Computed values

* monoclinic ordered Mg0.6Zn0.4O (C2/m, #12), -0.8% (001) biaxial strain: rigid-ion Morse (force field) energy relative to the unstrained structure 1.315 meV/atom, mean biaxial stress (tension positive) -2.886 GPa
* HfSn2O6 (I4/mmm): DFT (r2SCAN) calculated band gap 1.3 eV
* MnP-type iron monoarsenide (Pnma, #62), -2.4% (010) biaxial strain: DFT (r2SCAN) largest single-site spin moment (m_max) 1.799 Bohr magnetons [expt.: FeAs (Pnma): ordered moment 0.5 μB (for Fe, taking the order as a simple spiral, at 4 K, by neutron diffraction, on a powder)]
* monoclinic ordered Al0.75In0.25N (Cm, #8), under uniaxial strain of -0.75% in the [010] direction: HSE06@PBE calculated band gap 3.5 eV
* rhombohedral ZnCdGe2O6 (R3, #146), external pressure of 10 GPa: PET-MAD-S 1.6 (machine-learned potential) volume 10 Å³/atom
* Pb2ZrSnO6 (Pmm2): DFT (PBE) volume 15 Å³/atom
* orthorhombic RuCuAl12 (Amm2, #38), external pressure of 10 GPa: PET-OMat-S (machine-learned potential) volume 15 Å³/atom
* monoclinic CoPtGeSi (Pm, #6): PET-OMat-S (machine-learned potential) lowest zone-center optical phonon frequency (negative if imaginary) 75.58 cm⁻¹
* trigonal BaAg2S2 (P-3m1, #164): DFT (PBEsol) me* 0.16 m0
* tetragonal Sr2TiNbO6 (P4/mmm, #123): DFT (PBE) volume 13 Å³/atom
* orthorhombic VZr2NbSi4 (Pmmm, #47): DFT (PBE) volume 16 Å³/atom
* tetragonal ordered Hf0.5Zr0.5O2 (I4_1/a, #88): SevenNet-l3i5 (machine-learned potential) energy relative to the I-4m2 phase 41.85 meV/atom